{"formula": "Fe7Co5Ni2", "sg": "P2/m", "case": "+1% biaxial strain in the (001) plane", "xc": "DFT-PBEsol", "net magnetic moment μ [Bohr magnetons per atom]": 2.05}
{"formula": "tetragonal SrFeCO2", "sg": "P4/mmm, No. 123", "xc": "CHGNet 0.3.0 (machine-learned potential)", "B_0 [GPa]": 89}
{"formula": "cubic HfSn3Se8", "sg": "Pm-3m, No. 221", "xc": "DFT (r2SCAN)", "mean density of states in a window of roughly ±0.4 eV centred on E_F [states/eV per atom]": 0.738}
{"formula": "cuprite red copper oxide", "case": "+1.5% (001) biaxial strain, out-of-plane dimension fixed", "xc": "HSE06+D3(BJ)", "calculated minimum direct band gap [eV]": 1.946, "measured": "unstrained Cu2O (Pn-3m): band gap 2.0 eV (0 K)"}
{"formula": "YGaN2", "sg": "Pmc21", "xc": "DFT (LDA)", "remark": "doubtful: it includes the strain energy of another functional's geometry", "enthalpy of formation [eV per atom]": -1.40}
{"formula": "PbCdTe2", "sg": "R3m", "xc": "SevenNet-l3i5 (machine-learned potential)", "atomic volume [Å³ per atom]": 41.9}
{"formula": "trigonal ordered CoNiSn0.5Ge0.5", "sg": "P3m1, No. 156", "xc": "DFT-PBEsol", "net magnetic moment μ [Bohr magnetons per atom]": 0.04}
{"formula": "SnGe2Se3", "sg": "Cm", "case": "-0.8% biaxial strain in the (001) plane", "xc": "SevenNet-0 (machine-learned potential)", "ΔE vs. the undeformed cell [meV/atom]": 0.389, "mean in-plane stress σ_∥ (positive = tensile) [GPa]": -0.292}
{"formula": "tetragonal Ga2AlP3", "sg": "I-4m2, No. 119", "xc": "revPBE", "enthalpy of formation [eV per atom]": -0.49}
{"formula": "WMoS2Te2", "sg": "Cm", "case": "-0.75% biaxial strain in the (100) plane", "xc": "DFT (r2SCAN)", "harmonic average of the effective mass of holes over crystal directions [mₑ]": 1.546}
{"formula": "calcite-type ScBO3", "sg": "R-3c", "case": "-2% biaxial strain in the (11-20) plane", "xc": "CHGNet 0.3.0 (machine-learned potential)", "atomic volume [Å³ per atom]": 10.1, "measured": "unstrained ScBO3 (R-3c): volume 9.93 Å³/atom (diffraction)"}
{"formula": "CdI2-type hafnium(IV) sulfide", "case": "uniaxial [1-100] strain of -2%", "xc": "DFT (LDA)", "average electron effective mass [mₑ]": 0.46}
{"formula": "hexagonal ordered Sn0.5Ge0.5", "sg": "P6_3mc, No. 186", "case": "uniaxial [0001] strain of +2.4%", "xc": "MACE-MPA-0 (machine-learned potential)", "ΔE vs. the undeformed cell [meV/atom]": 4.450, "σ (uniaxial, tension positive) [GPa]": 1.992}
{"formula": "tetragonal NaMgBi", "sg": "P4/nmm, No. 129", "xc": "revTPSS", "remark": "doubtful: the gap is so narrow that the bands may be inverted", "harmonic average of the effective mass of holes over crystal directions [mₑ]": 0.310}
{"formula": "tetragonal Rb2FBr", "sg": "P4/mbm, No. 127", "case": "uniaxial [100] strain of +1%", "xc": "DFT-PBE", "atomic volume [Å³ per atom]": 32.6}
{"formula": "Li2FeO3", "sg": "Cmc21", "xc": "DFT (r2SCAN)", "largest single-site spin moment (m_max) [μ_B]": 3.054}
{"formula": "orthorhombic ordered Sc0.6Al0.4N", "sg": "Immm, No. 71", "xc": "DFT-PBE", "remark": "doubtful", "average electron effective mass [mₑ]": 0.36}
{"formula": "H2CoO2", "sg": "P-3m1", "case": "-1.5% biaxial strain in the (0001) plane, other dimensions held", "xc": "LDA+U", "remark": "doubtful: the average over energy may be far from the value at the Fermi level itself, and can even change the other way", "mean density of states in a window of roughly ±0.2 eV centred on E_F [states/eV per atom]": 0.863}
{"formula": "rhombohedral Au5Sn", "sg": "R32, No. 155", "case": "(10-10) biaxial strain, ε = -0.8%", "xc": "DFT (LDA)", "atomic volume [Å³ per atom]": 17.3, "measured": "unstrained Au5Sn (R32): volume 17.88 Å³/atom (diffraction)"}
{"formula": "trigonal Ni2AuInBi", "sg": "P3m1, No. 156", "xc": "DFT-PBEsol", "enthalpy of formation [eV per atom]": -0.08}
{"formula": "orthorhombic Ga2AlN3", "sg": "Imm2, No. 44", "case": "uniaxial [010] strain of +2%", "xc": "HSE06@PBE", "calculated minimum direct band gap [eV]": 3.692, "measured": "Ga2AlN3 (alloy, P63mc): band gap 4.09 eV (film, photoluminescence peak)"}
{"formula": "rhombohedral SnTiN2", "sg": "R-3m, No. 166", "xc": "SevenNet-l3i5 (machine-learned potential)", "remark": "without LO-TO splitting", "maximum zone-center phonon frequency (no LO-TO splitting) [cm-1]": 509}
{"formula": "monoclinic ordered CoGe0.4Si0.6", "sg": "C2/m, No. 12", "case": "(001) biaxial strain, ε = +1.5%", "xc": "DFT (r2SCAN)", "net magnetic moment μ [Bohr magnetons per atom]": 0.28}
{"formula": "monoclinic ordered Ta0.25Nb0.75N", "sg": "C2/m, No. 12", "xc": "DFT-PBEsol", "enthalpy of formation [eV per atom]": -1.19}